Calculated properties

compound  symmetry  system  functional  remark  result  experiment
cubic Ca3MgHg4  Im-3m  -  r2SCAN, for the best-conducting or the mean polarisation  -  E_pl of the lowest plasmon mode (best-conducting or average polarization) 7.42 eV  -
HfBBr  R3m  -  r2SCAN+rVV10  -  total magnetic moment per atom 0.00 μB per atom  -
orthorhombic RbCu4SeS2  Cmcm  -  r2SCAN+rVV10  -  ρ_calc 5.04 g/cc; cohesive energy per atom 3.73 eV per atom; DOS(E_F) 0.297 per eV per atom  -
rhombohedral CrSiTe3 (chromium silicon telluride)  R-3  -  r2SCAN+rVV10  -  electron density-of-states effective mass 1.05 m_0; electron effective mass in the lightest direction 0.38 m_0; heaviest principal electron mass 0.82 m_0; vertical energy gap from the conduction band edge to the next band up 0.71 eV; hole density-of-states effective mass 1.57 m_0; minimum eigenvalue of the hole effective-mass tensor 0.40 m_0  -
Bi2InS4Cl  C2/m  -  DFT-HSE06  -  calculated minimum vertical gap between the valence and conduction bands 2.52 eV  -
CdZn(SeCN)4  P1  -  DFT-r2SCAN  -  static k value 4.9  -
copper(I) bromide-IV  -  -  HSE06+D3  -  calculated minimum vertical gap between the valence and conduction bands 2.44 eV; ρ_calc 5.73 g/cc; energy above the lowest-energy combination of other phases 27 meV per atom  CuBr (F-43m): band gap = 2.94 eV (298 K); CuBr (sphalerite, F-43m): density = 5.06 g/cm³
orthorhombic CaAg2  Imma  -  DFT-r2SCAN  -  mean atomic volume 23.0 Å³ per atom  volume = 23.05 Å³/atom (diffraction)
triclinic HB4O5F3  P1  -  DFT-r2SCAN  -  mean atomic volume 9.1 Å³ per atom  -
tetragonal Sr3Pt  I4/mcm  -  DFT-PBE  -  ρ_calc 5.30 g/cc; energy above the lowest-energy combination of other phases 273 meV per atom; cohesive energy per atom 2.85 eV per atom; DOS(E_F) 0.95 per eV per atom  -
tetragonal BaSr2GaS4Cl  I4/mcm  -  DD-r2SCANH with spin-orbit coupling  -  E_g^dir − E_g (DD-r2SCANH) 0.02 eV  -
tetragonal YRh4Si2  P42/mnm  -  r2SCAN+rVV10  -  current spin polarization P (majority minus minority) 0.0 %; rms group velocity of electrons at the Fermi energy 4.35 10⁵ m/s; minimum plasma frequency over all directions 2.35 eV; ρλ 15.9 10⁻¹⁶ Ω m²; ρλ figure of merit along the optimum axis 7.5 10⁻¹⁶ Ω m²; resistivity × electron MFP, worst axis 37.0 10⁻¹⁶ Ω m²  -
CsPbBr3  P4/mbm  -  r2SCAN+rVV10  without LO-TO splitting  maximum zone-center phonon frequency (no LO-TO splitting) 158 cm^-1  -
CaOsGeSi  Cmcm  -  PET-OMAD  -  isochoric thermal pressure coefficient γ_V (ML potential, 300 K) 3.20 MPa/K  -
orthorhombic Li2PdPt  Pnma  -  r2SCAN+rVV10  -  rms group velocity of electrons at the Fermi energy 8.37 10⁵ m/s; ρλ 10.5 10⁻¹⁶ Ω m²; ρλ figure of merit along the optimum axis 6.8 10⁻¹⁶ Ω m²; resistivity × electron MFP, worst axis 39.3 10⁻¹⁶ Ω m²; ħω_p (largest principal component) 7.99 eV; difference between the maximum and minimum plasma frequencies 4.92 eV  -
cation-ordered orthorhombic zinc titanium nitride  -  -  DFT-r2SCAN  -  formation enthalpy -1.06 eV per atom  -
RbZrSF3  Pmma  -  DFT-HSE06  -  calculated energy band gap 2.98 eV  -
hexagonal Sr3IrN3  P63/m  -  DFT-r2SCAN  -  total magnetic moment per atom 0.13 μB per atom  -
rhombohedral NiTe (nickel(II) telluride)  R3m  -  r2SCAN+rVV10  -  ρ_calc 8.21 g/cc; energy above the lowest-energy combination of other phases -4 meV per atom; cohesive energy per atom 3.92 eV per atom; DOS(E_F) 0.52 per eV per atom  NiTe (P63/mmc): cohesive energy = 660 kJ/mol (heats of formation); NiTe (imgreite, P63/mmc): density = 8.47 g/cm³ (calculated from X-ray cell)
monoclinic RhIn7  P21/c  no spin  DFT-r2SCAN  -  formation enthalpy -0.19 eV per atom  -
trigonal CaPbTeO6  P312  -  a calculation of effective masses (r2SCAN on HSE06's structure, without spin-orbit coupling)  -  minimum eigenvalue of the hole effective-mass tensor 5.62 m_0; maximum eigenvalue of the hole effective-mass tensor 6.77 m_0; VB1–VB2 splitting at the VBM 0.29 eV; minimum energy separation to the next conduction band for states near the CBM 2.88 eV; minimum VB1–VB2 splitting over states near the VBM 0.07 eV  -
monoclinic IrGeAs3  P21  -  DFT-r2SCAN  -  calculated minimum vertical gap between the valence and conduction bands 0.67 eV  -
orthorhombic CsAgHfS3  Cmcm  -  DFT-HSE06  -  calculated minimum vertical gap between the valence and conduction bands 1.81 eV  -
TaOI2  Pmmn  temperature: 300  Boltzmann equation in PET-OMAD, on a structure that the potential relaxed and DFT didn't  -  mean LTC at 300 K (phonon Boltzmann equation, machine-learned force field) 8.07 W/(m·K); direction-averaged LTC in the isotopically pure limit at 300 K (MLP-based phonon BTE) 8.08 W/(m·K); mean relative phonon linewidth at 300 K (BTE, machine-learning potential) 1.7 %; κ_C/(κ_P + κ_C) at 300 K (phonon BTE, ML potential) 0.0 %; 4-phonon scattering normalised by total scattering for heat-transporting modes at 300 K (phonon Boltzmann equation, MLFF) 10 %; phonon mean free path at 50% cumulative lattice thermal conductivity at 300 K (BTE, machine-learning potential) 26.9 nm  -
ScVN2  P63/mmc  -  r2SCAN+rVV10  -  mean atomic volume 9.6 Å³ per atom  -
orthorhombic Li7SrIn  Amm2  -  DFT-r2SCAN  -  mean atomic volume 24.4 Å³ per atom  -
orthorhombic KPtSi  Pnma  wavelength: 633, thickness: 10  DFT-PBEsol  -  smallest principal plasma frequency ħω_p 0.95 eV; second-highest principal plasma energy divided by the highest 0.21; optical reflectivity at a wavelength of 633 nm 42 %; negative of the ratio of the real to the imaginary part of the permittivity at 633 nm 0.00; CIE 1976 lightness (L*) 62; CIELAB a* 14  -
OsSeS  Pmn21  -  DFT-r2SCAN  -  calculated energy band gap 0.40 eV  -
CaN2  C2/c  -  DFT-r2SCAN  -  mean atomic volume 12.8 Å³ per atom  -
ThAg2P2  P-3m1  -  DFT-r2SCAN  -  calculated energy band gap 1.24 eV  -
cubic TlRa2TaO6  Fm-3m  -  DD-r2SCANH with spin-orbit coupling  -  E_g^dir − E_g (DD-r2SCANH) 0.31 eV  -
monoclinic LiAuAs2I8  P2  -  DFT-r2SCAN  -  mean atomic volume 37.7 Å³ per atom  -